## tetragonal Ba2SeCl2 (I4/mmm)
HSE06 results
calculated E_g (direct): 2.46 eV

## rhombohedral Bi2GeTe4 (R-3m)
HSE06 results
calculated E_g (direct): 1.03 eV
observed: optical gap = 0.23 eV (298 K)

## triclinic NaZn3GaO5 (sodium zinc gallium oxide) (P1)
HSE06 results
calculated E_g (direct): 3.13 eV

## orthorhombic silver niobate (Ima2)
HSE06 results
calculated E_g (direct): 3.34 eV
observed: AgNbO3 (Pbcm): band gap = 2.8 eV (polycrystal, UV-vis absorption)

## triclinic LiNO3·H2O (P1)
HSE06 results
calculated E_g (direct): 5.67 eV

## cubic Rb2BeSiO4 (F-43m)
HSE06 results
calculated E_g (direct): 6.47 eV

## tetragonal beryllium silicon nitride (P-4m2)
HSE06 results
calculated E_g (direct): 4.92 eV

## triclinic Tl4ZrS4 (thallium zirconium sulfide) (P-1)
HSE06 results
calculated E_g (direct): 2.13 eV